| crystal | space group | experiment | theory | result |
|---|---|---|---|---|
| MgZnMnF6 | P-31c, no. 163 | - | r²SCAN+U | maximum sphere-projected spin moment 4.31 μB; mean spin-splitting energy over the uppermost 1 eV of the occupied bands 0.004 eV; mean spin splitting ⟨ΔE_s⟩ of the empty bands (lowest 1 eV) 0.002 eV; energy of the most stable non-altermagnetic spin configuration with respect to the most stable altermagnetic one 0.2 meV per magnetic atom |
| Zr2TiCo4As4 | Pm | - | DFT-r2SCAN | maximum sphere-projected spin moment 1.16 μB |
| CoPd9Zn2 | P4/mmm, no. 123 | - | DFT-r2SCAN | maximum sphere-projected spin moment 2.30 μB |
| MgMnB4 | P6/mmm, no. 191 | - | DFT-r2SCAN | maximum sphere-projected spin moment 3.12 μB |
| ScTi4Zn5 | P4/mmm, no. 123 | - | DFT-r2SCAN | maximum sphere-projected spin moment 0.68 μB |
| TiMn2AlC2 | P63/mmc | - | DFT-r2SCAN | maximum sphere-projected spin moment 2.08 μB; mean spin-splitting energy over the uppermost 1 eV of the occupied bands 0.019 eV; mean spin splitting ⟨ΔE_s⟩ of the empty bands (lowest 1 eV) 0.010 eV; largest transport spin polarization 0.0 %; energy of the most stable non-altermagnetic spin configuration with respect to the most stable altermagnetic one 35 meV per magnetic atom |
| BaCo(PO4)2 | R-3, no. 148 | - | r²SCAN+U | maximum sphere-projected spin moment 0.98 μB |
| Mn3Pd4Cu | Fmmm, no. 69 | - | DFT-r2SCAN | maximum sphere-projected spin moment 4.16 μB |
| CeYTe3 | Cmcm, no. 63 | - | r²SCAN+rVV10 | maximum sphere-projected spin moment 1.03 μB |
| WFeB | Pnma, no. 62 | ordered moment = 0.8 μB (for Fe, 8 K, neutron powder diffraction) | DFT-r2SCAN | maximum sphere-projected spin moment 2.00 μB; mean spin-splitting energy over the uppermost 1 eV of the occupied bands 0.115 eV; mean spin splitting ⟨ΔE_s⟩ of the empty bands (lowest 1 eV) 0.072 eV; largest transport spin polarization 10 %; energy of the most stable non-altermagnetic spin configuration with respect to the most stable altermagnetic one 7.8 meV per magnetic atom |
| AcNpN3 | R-3c | - | DFT-r2SCAN | maximum sphere-projected spin moment 1.24 μB; mean spin-splitting energy over the uppermost 1 eV of the occupied bands 0.022 eV; mean spin splitting ⟨ΔE_s⟩ of the empty bands (lowest 1 eV) 0.020 eV; energy of the most stable non-altermagnetic spin configuration with respect to the most stable altermagnetic one 17 meV per magnetic atom |
| Ca2Mn2P2N | C2/m, no. 12 | - | DFT-r2SCAN | maximum sphere-projected spin moment 2.78 μB |
| TiTa2VC4 | P2/m, no. 10 | - | DFT-r2SCAN | maximum sphere-projected spin moment 0.73 μB |
| Pd2MnGa | I4/mmm, no. 139 | - | DFT-r2SCAN | maximum sphere-projected spin moment 4.11 μB |
| CrP3O9 | P-6c2, no. 188 | - | r²SCAN+U | maximum sphere-projected spin moment 2.43 μB; energy of the most stable non-altermagnetic spin configuration with respect to the most stable altermagnetic one -0.3 meV per magnetic atom |
| FeCrO4F | C2/c, no. 15 | - | r²SCAN+U | maximum sphere-projected spin moment 3.99 μB; energy of the most stable non-altermagnetic spin configuration with respect to the most stable altermagnetic one -1.4 meV per magnetic atom |